First-principles data

Formula  Symmetry  Case  Functional  Remark  Result  experiment
Pt2Nb  I4/mmm  -  HISS+SOC  -  calculated Eg 0.00 eV  -
GdCuO2  P63/mmc  -2% biaxial strain in the (0001) plane  GGA-PBEsol  -  magnetization M 1.75 Bohr magnetons per atom  -
Mn2CaP2  P-3m1  -  HSEsol  doubtful: it relaxed to a cell whose proportions differ from the given one's by over 8%  density of states within about 0.2 eV of the Fermi energy 0.059 states/eV per atom; degree of spin polarisation around EF -38.42 %; maximum local spin moment 4.482 μB  -
InAl2As3  Imm2  -1.2% biaxial strain in the (001) plane  r²SCAN  -  maximum first-shell bond length around arsenic 2.634 angstrom; strain component in the direction normal to (001) 1.182 %  -
SnPb2STe2  P3m1  (0001) in-plane biaxial strain of +0.8%  GGA-PBEsol  -  calculated lowest direct bandgap 0.226 eV  -
La2CuO4 (lanthanum cuprate)  Cmce  -  HSE  -  V/N 13.6 Å³ per atom  volume = 13.63 Å³/atom (diffraction)
ZnIrLa  P-6m2  +2.4% strain along the [1-100] axis, no transverse cell relaxation  r²SCAN  without LO-TO splitting  highest-frequency Γ mode without LO–TO splitting 205 cm-1  -
CdMg3O4  Pmmm  +1.5% strain along the [100] axis, no transverse cell relaxation  PET-MAD-S 1.6+D3(BJ) (machine-learned potential)  -  ΔE vs. the undeformed cell 2.025 meV per atom; σ_uniaxial (tensile > 0) 4.196 GPa  -
Si4GeC3  P-43m  (001) in-plane biaxial strain of -0.8%  PET-MAD-S 1.6 (machine-learned potential)  without LO-TO splitting  highest-frequency Γ mode without LO–TO splitting 713 cm-1  -
BiSeCl (bismuth selenochloride)  P63mc  -  rev-vdW-DF2  -  V/N 29.8 Å³ per atom  -
RuLuNaH6  F-43m  -  LDA (VWN)  doubtful  directional harmonic mean hole mass ⟨1/mh*⟩⁻¹ 8.405 m0  -
L12 TiPd3  Pm-3m  -  HSE  -  density of states within about 0.2 eV of the Fermi energy 0.304 states/eV per atom; mean Fermi velocity ⟨vF⟩ 3.101 10⁵ m/s  -
Fe2YSiP  I4mm  -  GGA-PBEsol  -  wavenumber of the lowest-lying optical phonon at the Brillouin zone centre (negative if imaginary) 180.6 cm-1  -
Ag3SF  R3  -  r²SCAN  -  directional harmonic mean hole mass ⟨1/mh*⟩⁻¹ 1.049 m0  -
Ga2CuAuO4  P-6m2  under 4 GPa  HSE  -  wavenumber of the lowest-lying optical phonon at the Brillouin zone centre (negative if imaginary) 47.58 cm-1  -
HgBeZn2S2Se2  P2  -  GGA-PBEsol  -  V/N 20.7 Å³ per atom  -